PdNiSn (space group No. 131); PBEsol; wavenumber of the lowest-lying optical phonon at the Brillouin zone centre (negative if imaginary) -42.78 cm⁻¹
Ta<sub>3</sub>NbV<sub>2</sub>C<sub>6</sub> (space group No. 99); r2SCAN; formation enthalpy -0.64 eV/atom
ScZrCuZn (space group No. 99), using the ScZrAuZn cell parameters; TM; theoretical electronic band gap 0.00 eV
Cd<sub>2</sub>Cl<sub>3</sub>Br (space group No. 25); rVV10; compression modulus 24 GPa
guanajuatite (Bi<sub>2</sub>Se<sub>3</sub>); r2SCAN+D3(BJ); ρ 7.653 g/cm^3; average nearest-neighbor distance 2.776 Å; a-axis length 11.97 Å; cell length b 4.118 Å; length of lattice vector c 11.53 Å; mean separation ⟨d⟩ between bismuth and its 3 closest neighbors 2.809 Å [lab value: a = 11.83, b = 4.09, c = 11.62 Å (diffraction, on the paper's own axes); Bi2Se3 (tetradymite, R-3m): density = 7.51 g/cm³]
ZrMo2SiC4 (space group P3m1); HSE12; wavenumber of the lowest-lying optical phonon at the Brillouin zone centre (negative if imaginary) 84.77 cm⁻¹
CdI2-type HfSe<sub>2</sub>, at 6 gigapascals; PET-OMat-S+D3(BJ) (machine-learned potential); atomic volume 21.7 Å^3/atom
Cs<sub>2</sub>Pb<sub>2</sub>O<sub>3</sub> (space group No. 166); LDA; compression modulus 27 GPa
BaRh<sub>2</sub>Sn (space group No. 166); PBEsol; electronic density of states near the Fermi level (within about 0.2 eV) 0.721 states/eV per atom; Fermi-surface average of v<sub>F</sub> 4.089 10⁵ m/s; unscreened plasma energy averaged over polarisation directions 4.339 eV; basal-plane Drude plasma energy ħω_p 5.209 eV; c-axis Drude plasma frequency 1.488 eV; ⟨ρλ⟩ (orientational average) 13.61 10⁻¹⁶ Ω m²
W<sub>2</sub>IrNi (space group No. 25), -1.5% [100] uniaxial strain; PBEsol (remark: without LO-TO splitting); highest phonon wavenumber at q = 0 (without LO–TO splitting) 230 cm⁻¹
Cs<sub>2</sub>RbCl<sub>3</sub> (space group No. 164); PBEsol; atomic volume 39.0 Å^3/atom
K<sub>2</sub>ThSb<sub>2</sub> (space group No. 164); MS1; formation enthalpy -0.53 eV/atom
chalcopyrite CdSnP2 (space group I-42d); r2SCAN; ρ 4.768 g/cm^3; average nearest-neighbor distance 2.537 Å; a-axis length 5.933 Å; length of lattice vector c 11.60 Å; ⟨d⟩ from the Cd site to its 4 NNs 2.577 Å [lab value: density = 4.86 g/cm³ (chalcopyrite, from lattice constants), a = 5.9, c = 11.518 Å (chalcopyrite, 298 K)]
BeTe (space group F-43m), +1.5% shear strain between [110] and [001]; PBEsol on HSE06 bands + spin-orbit coupling; one-third of the trace of the electron mobility tensor at 300 K 379.9 cm2/V·s; directionally averaged hole mobility at 300 K 646.2 cm2/V·s [lab value: unstrained BeTe (zincblende, F-43m): hole mobility = 20 cm²/(V s) (298 K)]
Na<sub>2</sub>LiAgBe<sub>4</sub>Sb<sub>4</sub> (space group No. 12); PBEsol; ρ 4.752 g/cm^3; average nearest-neighbor distance 2.621 Å; a-axis length 17.69 Å; cell length b 4.130 Å; length of lattice vector c 7.148 Å; lattice parameter β (conventional cell) 113.7 deg
TaZnGe<sub>2</sub> (space group No. 129); PBEsol; wavenumber of the lowest-lying optical phonon at the Brillouin zone centre (negative if imaginary) 42.97 cm⁻¹
Au2CdSnSe4 (space group I-42m); MS-B86bl; atomic volume 27.8 Å^3/atom
TiPdPtIn (space group F-43m); AM05; formation enthalpy -0.65 eV/atom
Cs<sub>2</sub>Be<sub>2</sub>Br<sub>5</sub>Cl (space group No. 8); optPBE-vdW; formation enthalpy -1.74 eV/atom
B<sub>3</sub>Al<sub>2</sub>N<sub>3</sub>P<sub>2</sub> (space group No. 160); HISS; electronic density of states near the Fermi level (within about 0.2 eV) 0.088 states/eV per atom
AlGa<sub>3</sub>S<sub>4</sub> (space group No. 5); EV93; electron effective mass m* 0.37 m0
Li<sub>2</sub>TlCl<sub>3</sub> (space group No. 71); optB86b-vdW; atomic volume 22.2 Å^3/atom
BeAg2SnTe3Se (space group P1); r2SCAN+D3(BJ); energy relative to the composition-weighted average of BeAg<sub>2</sub>SnSe<sub>4</sub> and BeAg<sub>2</sub>SnTe<sub>4</sub> in their I-4 forms 7.112 meV per atom
BeZnSe<sub>2</sub> (space group No. 33), at 3 gigapascals; MACE-MPA-0 (machine-learned potential); atomic volume 19.7 Å^3/atom